Calculated properties

| Compound | Symmetry | Case | experiment | Theory | Result |
|---|---|---|---|---|---|
| Ag3AuS2 | #155 | - | - | DFT-LDA | calculated minimum direct band gap 1.367 eV |
| nickel monosilicide (NiSi) | #59 | - | NiSi (Pnma): volume 12.09 Å³/atom (diffraction) | r2SCAN+SOC | atomic volume 11.2 Å³ per atom |
| AgSbS2 | Pnma | - | - | r2SCAN+D3(BJ) | softest optical mode frequency at q = 0 (negative if unstable) 11.34 1/cm |
| RbTl3Si2Se6 | #1 | - | - | DFT (PBEsol) | atomic volume 29.2 Å³ per atom |
| Sr2IrH5 | #107 | +3.6% uniaxial deformation along [001], cell otherwise fixed | - | DFT (PBEsol) | softest optical mode frequency at q = 0 (negative if unstable) 107.1 1/cm |
| lutetium orthotantalate (LuTaO4) | #13 | +1.6% uniaxial deformation along [010] | - | hybrid DFT (HSE06) | d_max from Lu to its first coordination shell 3.063 Å; average transverse strain -0.299 % |
| Fe2CoNiPd4P4 | #121 | - | - | hybrid DFT (HSE06) | calculated energy band gap 0.00 eV |
| CoB | P-6m2 | - | - | DFT (PBEsol) | N(E) within ~0.2 eV of EF 0.409 states/eV per atom; avg. Fermi velocity vF 2.279 10⁵ m/s |
| HfTiSi2S8 | I-4m2 | - | - | DFT (r2SCAN) | formation energy per atom -1.05 eV per atom |
| LaMoN3 | #40 | - | - | BLYP | calculated energy band gap 0.89 eV |
| TiIr4Pt | #216 | - | - | r2SCAN+rVV10 | calculated energy band gap 0.00 eV |
| RbK2H2F | #139 | - | - | PET-MAD-S 1.6 (machine-learned potential) | atomic volume 22.2 Å³ per atom |
| SnZnO2 | #141 | - | - | DFT (PBEsol) | atomic volume 13.1 Å³ per atom |
| Ca2PdZnP2 | #187 | - | - | hybrid DFT (HSE06) | calculated energy band gap 0.00 eV |
| Ga2AlIn2N5 | R3m | - | - | TM | atomic volume 12.9 Å³ per atom |
| B2AsP | Pmc21 | - | - | GFN1-xTB (tight binding) | mixing enthalpy with respect to P63mc BP and P63mc BAs 10.77 meV atom⁻¹ |